PbCd₅Te₆ (R3) was studied in GGA-PBEsol, where its formation energy per atom equals -0.31 eV per atom.

Within r2SCAN+D3(BJ), LaAu₄Zn (F4̄3m) is found to have a formation energy per atom of -0.41 eV per atom.

Cu₂CdPbTe₄ (I4̄2m) was studied in AM05 (remark: doubtful: it includes the strain energy of another functional's geometry), where its formation energy per atom equals -0.03 eV per atom.

Within r²SCAN, ordered W₀.₅Mo₂.₅Al (P4̄m2) is found to have a formation energy per atom of -0.23 eV per atom.

PNO (P3₂) was studied in HSE (remark: doubtful: it includes the strain energy of another functional's geometry), where its formation energy per atom equals -1.27 eV per atom. When PNO (alloy, I-42d) is measured, the formation enthalpy is -371.7 kJ/mol, or -1.284 eV/atom (298 K, high-temperature solution calorimetry in sodium molybdate melt).

Within HSE06+D3(BJ), As₃PS₆ (Pm) is found to have a formation energy per atom of -0.14 eV per atom.

ZrRuPdSi₂ (I4̄m2) was studied in HSE, where its formation energy per atom equals -0.92 eV per atom.

ScPtPdIn (F4̄3m) was studied in SCAN, where its formation energy per atom equals -1.04 eV per atom.